| Formula | Space group | Case | Theory | Remark | Calculated band gap [eV] | lab value |
|---|---|---|---|---|---|---|
| WNi4 | I4/m, #87 | - | HISS | - | 0.00 | - |
| NbWRuC3 | Amm2, #38 | - | DFT-r2SCAN | - | 0.00 | - |
| γ-trisilicon tetranitride | - | - | OFR2 | - | 3.43 | band gap = 4.85 eV (powder, soft X-ray emission and absorption) |
| RbAu3Si | R3m, #160 | under biaxial strain of +1.5% in the (11-20) plane, other dimensions fixed | DFT-PBEsol | - | 0.00 | - |
| SnGeSi4 | P3m1, #156 | uniaxial strain ε = -0.8% along [0001] | SCAN+rVV10 | - | 0.00 | - |
| CaLuSeS | R3m, #160 | - | HSE12s | - | 0.00 | - |
| Cu2NiPt | P4/mmm | on the lattice of Cu2NiCo | DFT-HSE06 | - | 0.00 | - |
| SnGeO4 | I-4m2, #119 | P = 20 GPa | DSH | - | 5.52 | - |
| VReS3Se | P3m1, #156 | - | HSE06+D3(BJ) | - | 0.00 | - |
| SrAl | I4/mmm, #139 | constrained to the BaAl lattice | DFT-HSE06 | - | 0.00 | - |
| Cu2BrI | P4_2cm, #101 | - | HSE06+D3(BJ) | - | 3.28 | - |
| calcium dioxide | Immm, #71 | under biaxial strain of -2.25% in the (100) plane | DSH | - | 6.38 | - |
| Pd5SnSe2 | I4/mmm, #139 | under biaxial strain of +1.5% in the (001) plane | HSE06+D3(BJ) | - | 0.00 | - |
| Ba2TiS2Se2 | I4/mmm, #139 | constrained to the Ba2HfS2Se2 lattice | DFT-HSE06 | - | 0.69 | - |
| TiRh3 | R-3m | - | HSE12s | - | 0.00 | TiRh3 (Pm-3m): band gap = 0 eV (a metal, no gap) |
| VPt2S5Se | P3m1, #156 | - | HISS | - | 0.00 | - |
| In2SeBr4 | I4/mmm, #139 | - | HLE17 | - | 1.60 | - |
| YZnSn2 | P4/nmm | -0.5% biaxial strain in the (001) plane | DFT-PBEsol | - | 0.00 | - |
| β-divanadium pentoxide | - | - | HSE06+D3(BJ) | - | 3.02 | V2O5 (Pmmn): band gap = 2.06 eV (powder, diffuse reflectance) |
| WRu4Al3 | I4/mmm, #139 | [100] axis strained by -2.25%, remaining dimensions unchanged | DFT-HSE06 | - | 0.00 | - |
| Ga7P2As3Sb2 | R3m, #160 | constrained to the In7P2As3Sb2 lattice | HSEsol | - | 0.00 | - |
| YPt2Cu | P4/mmm, #123 | constrained to the YPt2Pd lattice | DFT-PBEsol | - | 0.00 | - |
| Co8B3C | P422, #89 | - | DFT-HSE06 | doubtful: it relaxed to a cell whose proportions differ from the given one's by over 8% | 0.00 | - |
| Ba2SeS2 | C2/m, #12 | - | DFT-PBEsol | - | 1.51 | - |
| B7N4As3 | I-4m2, #119 | - | DFT-HSE06 | - | 0.83 | - |
| Sn2Ge2SSe2Te | Pmm2 | - | DFT (LDA) | - | 0.00 | - |
| K2Li3I5 | C2/m, #12 | +5.4% [001]/[010] shear strain | DD-RSH-CAM+SOC | - | 5.80 | - |
| SnGe4Si | Imm2, #44 | P = 3 GPa | HSE12s | - | 0.69 | - |
| SrSi2-type barium silicide | - | - | rSCAN | doubtful: the gap is so narrow that the bands may be crossed or inverted | 0.12 | BaSi2 (Pnma): band gap = 1.3 eV |
| CuHg2AlSe4 | I-42m, #121 | - | r2SCANh+SOC | - | 0.78 | - |
| baria | P4_2/mnm, #136 | - | DFT-HSE06 | - | 2.81 | BaO (phase not stated): band gap = 3.8 eV (123 to 303 K) |
| NaSr2AcTe3Se | Pm | - | DFT-PBEsol | - | 1.16 | - |